Crystal	Symmetry	lab value	Functional	Enthalpy of formation [eV atom⁻¹]
Sc$_{2}$Te$_{3}$	Fddd, orthorhombic	-	r2SCAN+rVV10	-1.44
AuCuGeSe$_{3}$	Fdd2, orthorhombic	-	r2SCAN+rVV10	-0.19
Mn$_{2}$Sr$_{2}$P$_{2}$NH	Cmcm, orthorhombic	-	DFT-r2SCAN	-0.86
Mo$_{2}$InFeNi$_{2}$O$_{8}$	Pmma, orthorhombic	-	r2SCAN+U	-1.68
PdGd$_{4}$O$_{7}$	C2/m, monoclinic	-	DFT-r2SCAN	-3.16
AlY$_{3}$Sb$_{4}$	Pnma, orthorhombic	-	r2SCAN+rVV10	-0.95
ScFeO$_{3}$	Pnma, orthorhombic	-	DFT-r2SCAN	-2.72
Cu2MnTiO6	Ibca	-	r2SCAN+U	-1.83
Ag$_{3}$V$_{4}$Ba$_{3}$	P2$_{1}$/m, monoclinic	-	DFT-r2SCAN	0.07
Nb$_{6}$InTe$_{3}$Se$_{5}$	P$\bar{6}$, hexagonal	-	DFT-r2SCAN	-0.78
Sr3ZnSn3	Imm2	-	DFT-r2SCAN	-0.69
Fe3Ge2	R-3m	-	DFT-r2SCAN	-0.04
BeGa2Te2	P-4m2	-	r2SCAN+rVV10	-0.24
BiAlMnSc$_{2}$	P2$_{1}$, monoclinic	-	r2SCAN+rVV10	-0.51
Ag2Se	P4/nmm	Ag2Se (P212121): formation enthalpy -43 kJ/mol (298 K, thermochemical tables)	r2SCAN+rVV10	-0.10
Cr$_{2}$ScAs$_{2}$	P4/nmm, tetragonal	-	r2SCAN+rVV10	-0.73
Ga$_{4}$BaC$_{5}$	P2$_{1}$/m, monoclinic	-	r2SCAN+rVV10	-0.19
IrRu$_{2}$O$_{5}$	Pmn2$_{1}$, orthorhombic	-	DFT-r2SCAN	-1.02
CoRu2	P-3m1	-	DFT-r2SCAN	0.11
MoN$_{9}$	Pm$\bar{3}$m, cubic	-	DFT-PBEsol	0.34
Be$_{9}$Mg$_{2}$Si$_{2}$	I4/mcm, tetragonal	-	DFT-r2SCAN	0.21
antiperovskite Mn3SnN	Pm-3m	-	DFT-r2SCAN	-0.33
AuCu$_{8}$Ni$_{3}$Mn$_{4}$	Amm2, orthorhombic	-	DFT-r2SCAN	-0.08
ZnMg$_{2}$Te$_{3}$	Cmc2$_{1}$, orthorhombic	-	DFT-r2SCAN	-0.89
Al$_{3}$BiTe$_{3}$	Cmc2$_{1}$, orthorhombic	-	r2SCAN+rVV10	-0.36
TeSeO	P2$_{1}$, monoclinic	-	r2SCAN+rVV10	-0.52
AlAu$_{6}$Si	C2, monoclinic	-	DFT-r2SCAN	-0.08
RuZrF$_{8}$	P4/mmm, tetragonal	-	r2SCAN+rVV10	-2.81
Al$_{3}$Zr$_{5}$C$_{2}$	Pmmn, orthorhombic	-	DFT-r2SCAN	-0.68
TiCaF$_{4}$	R$\bar{3}$m, rhombohedral	-	r2SCAN+U	-3.80
Ag$_{2}$CuP	Cmcm, orthorhombic	-	r2SCAN+rVV10	0.05
FeCu$_{2}$F$_{6}$	P$\bar{1}$, triclinic	-	r2SCAN+U	-2.07